When Zr2V3Mo2 (R-3m) is calculated with r²SCAN, the density of states N(E) averaged over approximately E_F ± 0.2 eV is 1.287 states/eV per atom. We ran r²SCAN on Pd₄Al (I4/m) (at the lattice parameters of Ni₄Al) and found that its density of states N(E) averaged over approximately E_F ± 0.2 eV is 0.403 states/eV per atom. When Ta₃Ni (Pm3̄n) (at the lattice parameters of Ta₃Pd) is calculated with r2SCAN+rVV10, the density of states N(E) averaged over approximately E_F ± 0.2 eV is 0.973 states/eV per atom and the largest local magnetic moment (spin contribution) is 0.000 μB. We ran BEEF-vdW on Ta₅Nb (P3̄m1) (remark: doubtful) and found that its density of states N(E) averaged over approximately E_F ± 0.2 eV is 1.317 states/eV per atom. We ran LAK on NbWCN (Pm) (biaxially strained by -0.5% in the (001) plane) and found that its density of states N(E) averaged over approximately E_F ± 0.2 eV is 0.281 states/eV per atom. When V₄C₂SnGe (P6̄m2) is calculated with LDA (remark: doubtful: the average over energy may be far from the value at the Fermi level itself, and can even change the other way), the density of states N(E) averaged over approximately E_F ± 0.2 eV is 0.699 states/eV per atom. We ran OFR2 on YNiIn (P-62m) and found that its density of states N(E) averaged over approximately E_F ± 0.2 eV is 0.792 states/eV per atom. We ran r²SCAN on U₂N₂S (P3̄m1) and found that its density of states N(E) averaged over approximately E_F ± 0.2 eV is 0.878 states/eV per atom, its spin polarisation near the Fermi level is 99.98 % and its largest local magnetic moment (spin contribution) is 1.583 μB. As measured, U2N2S (P-3m1) has an ordered moment of 1.4 μB (for U, 4 K, neutron diffraction). We ran GGA-PBEsol on Nb₅Mo (P4/mmm) (sheared by +1.8% between the [001] and [110] axes) and found that its density of states N(E) averaged over approximately E_F ± 0.2 eV is 1.153 states/eV per atom, its strain energy is 0.615 meV/atom and its shearing stress is 0.647 GPa. When CaYLi₂Ga₂ (P3̄m1) is calculated with r2SCAN+SOC, the density of states N(E) averaged over approximately E_F ± 0.2 eV is 0.613 states/eV per atom. We ran rev-vdW-DF2 on TiSnPtSe₆ (P3m1) (uniaxial [11̄00] strain of +1%) and found that its density of states N(E) averaged over approximately E_F ± 0.2 eV is 0.258 states/eV per atom, its strain energy is 0.702 meV/atom and its longitudinal stress in uniaxial tension (+) or compression (−) is 0.973 GPa. When AuSn₂Bi (P4/mmm) is calculated with TM, the density of states N(E) averaged over approximately E_F ± 0.2 eV is 0.484 states/eV per atom and the ⟨v_F⟩ is 10.01 10⁵ m/s.